Calculated properties

formula	symmetry	system	functional	remark	atomic volume [Å^3/atom]	experiment
barium tungsten oxide	I4₁/amd	-	PBEsol	-	19.0	-
C₂₀H₁₂Cl₂N₄O₄	Cc	-	rVV10	-	10.5	-
InAl₃BN₅	Cm	-	r2SCAN	-	10.3	-
Cu₂Sn₂PBi₃	C2	-	r2SCAN	-	28.8	-
MgHg₃Se₃Te	P3m1	-	r2SCAN	-	30.3	-
AlB2-type zirconium boride	P6/mmm	+2% uniaxial strain parallel to [0001]	SevenNet-l3i5 (machine-learned potential)	-	10.5	unstrained ZrB2 (P6/mmm): volume = 10.18 Å³/atom (diffraction)
SiGe	Cm	-	PET-OMat-S (machine-learned potential)	-	23.8	-
R-diniobium pentoxide	-	-	HSE06	-	13.9	volume = 14.64 Å³/atom (diffraction)
Ag5Cu3	P4/mmm	-	EAM (force field)	-	15.4	-
caesium nickel bromide	P6₃/mmc	-	MACE-MPA-0 (machine-learned potential)	-	33.1	volume = 29.66 Å³/atom (100 K, diffraction)
LaAlCl₆	C2	-	r²SCAN+D3(BJ)	-	27.7	-
Ta₃Cr₅	Cmmm	-	PET-OMAD-S (machine-learned potential)	-	13.6	-
NbW₂Mo₄	C2/m	pressurized to 4 GPa	PBEsol	-	15.5	-
WNb₂S₄Se₂	P3m1	biaxially strained by +1.5% in the (0001) plane	rev-vdW-DF2	-	20.8	-
Sc₄SbS₃	I4/mmm	-	r2SCAN	-	19.9	-
BeMn2Se2Te	P3m1	-	PBEsol	not the ground state	23.9	-
Si₅H₁₀N₂Te₂	C2/c	pressurized to 6 GPa	r²SCAN+rVV10	-	11.8	-
NiCu	Pm3̄m	-	PBEsol	-	10.8	-
Zr4Al	I4/mmm	-	PET-OMat-S (machine-learned potential)	-	21.8	-
TaNbCN	C2	-	SevenNet-l3i5 (machine-learned potential)	-	11.2	-
C₁₀H₄Cl₂N₄S₄	P2₁/c	-	rVV10	-	14.4	volume = 14.43 Å³/atom (293 K, diffraction)
YPdGeSi	Cmcm	-	r2SCAN	-	18.7	-
Rb₂Cd₂PAs	P3m1	-	PET-MAD-S 1.6 (machine-learned potential)	-	33.9	-
Na₂ScBiSe₂S₂	P2/m	biaxially strained by +1.5% in the (001) plane	PBEsol	-	23.5	-
ordered In₀.₇₅Ga₀.₂₅Sn	Cmmm	-	r2SCAN	-	26.0	-
Dy2RePt3Si4	P-4m2	-	r2SCAN	-	17.2	-
InAlSbAs	P3m1	-	r2SCAN	-	28.9	-
Sc2Al	P63/mmc	-	PET-OMAD-S (machine-learned potential)	-	20.7	-
Bi2O2Te	I4/mmm	-0.5% uniaxial strain along [110]	PBEsol	-	19.8	-
Mg₂KAlTe₄	I4̄2m	-	PBEsol	doubtful: it relaxed to a cell whose proportions differ from the given one's by over 8%	33.2	-
PtCu₆Tl	P6̄m2	-	PET-OMat-S (machine-learned potential)	-	13.8	-
AlTa3	Immm	-	r2SCAN	-	17.6	-